Ru7Ni in #225 / SCAN+rVV10 / V/N: 13.0 Å^3/atom
C18H8N4S2 in #12, external pressure of 1 GPa / HSE06+D3(BJ) / V/N: 10.0 Å^3/atom
Cu6Sn2BiSb in #187 / rSCAN / V/N: 18.2 Å^3/atom
CuAuAl2Se4 in #82, external pressure of 2 GPa / r²SCAN / V/N: 22.2 Å^3/atom
Ag3TeSe4 in #12, ordering with C2/m symmetry, 42% of pairs unlike / GGA-PBEsol / V/N: 21.4 Å^3/atom
tetragonal TiIr, uniaxial strain ε = -1.6% along [001] / GGA-PBEsol / V/N: 14.5 Å^3/atom; vs experimental value: unstrained TiIr (P4/mmm): volume = 15.21 Å³/atom (diffraction)
TiNi2Si3 in R3m / PET-OMAD-S (machine-learned potential) / V/N: 13.6 Å^3/atom
Sc3Mn2PtGe3 in #38, spin polarisation off / r²SCAN / V/N: 15.9 Å^3/atom
In3Ga4P6As in Cm, -0.75% biaxial strain in the (100) plane / PET-MAD-S 1.6 (machine-learned potential) / V/N: 22.6 Å^3/atom
MoWIr6Ge8 in #146 / GGA-PBEsol / V/N: 15.1 Å^3/atom
Ca2Cd3Cu2 in #12, +0.8% (001) biaxial strain / GGA-PBEsol / V/N: 21.2 Å^3/atom
AlGa3O6 in #146, +2% (0001) biaxial strain / GFN1-xTB (tight binding) / V/N: 10.6 Å^3/atom
CaTl2I4 in #12 / GGA-PBEsol / V/N: 39.8 Å^3/atom
PdTa2O6 in #136 / SevenNet-0 (machine-learned potential) / V/N: 12.4 Å^3/atom
Ti3RuRh2 in #123 / LDA / V/N: 14.0 Å^3/atom
In3GaAl2As6 in #8, +1.2% (001) biaxial strain / SevenNet-l3i5 (machine-learned potential) / V/N: 26.9 Å^3/atom
Ba2TiNbO6 in #123 / GGA-PBEsol / V/N: 13.1 Å^3/atom
TiNbMoCo in #44 / SOGGA11 / V/N: 15.3 Å^3/atom
BaCaCuZn4Ge3 in P-4m2, -1.5% biaxial strain in the (001) plane / HSE / V/N: 19.8 Å^3/atom
Co5Fe in #65 / EAM (force field) / V/N: 11.2 Å^3/atom
La3Sn4Ge2 in C2/m / HSEsol / V/N: 26.8 Å^3/atom
NbZr2Ru4Ge2Si2 in #71 / HSE / V/N: 15.5 Å^3/atom
cubic monocalcium silicate perovskite / GAM / V/N: 9.4 Å^3/atom; vs experimental value: CaSiO3 (P-1): volume = 12.56 Å³/atom (diffraction)
C10H8Br2F2N2Ni in #2, external pressure of 0.5 GPa / r2SCAN+rVV10 / V/N: 11.2 Å^3/atom
C4H8N10O8 in #2, external pressure of 2 GPa / HSE06+D3(BJ) (remark: doubtful: the cell isn't fully relaxed) / V/N: 8.9 Å^3/atom; vs experimental value: C4H8N10O8 (P-1) at ambient pressure: volume = 9.79 Å³/atom (296 K, diffraction)
CoIn in C2/m / r²SCAN / V/N: 17.1 Å^3/atom
A15 Nb3Al in Pm-3n / GGA-PBEsol / V/N: 17.0 Å^3/atom
AcMnTeO6 in #149 / BEEF-vdW (remark: doubtful) / V/N: 14.4 Å^3/atom
GaAl3BP5 in R3m, +1% biaxial strain in the (10-10) plane / GGA-PBEsol / V/N: 18.9 Å^3/atom
SrLiSeF in #129 / LDA / V/N: 17.9 Å^3/atom
InVO4 (indium orthovanadate) in #63 / mBEEF / V/N: 13.7 Å^3/atom; vs experimental value: volume = 13.53 Å³/atom (diffraction)
zinc-blende CdSe in F-43m / GGA-PBEsol / V/N: 28.2 Å^3/atom; vs experimental value: CdSe (P63mc): volume = 28.05 Å³/atom (diffraction)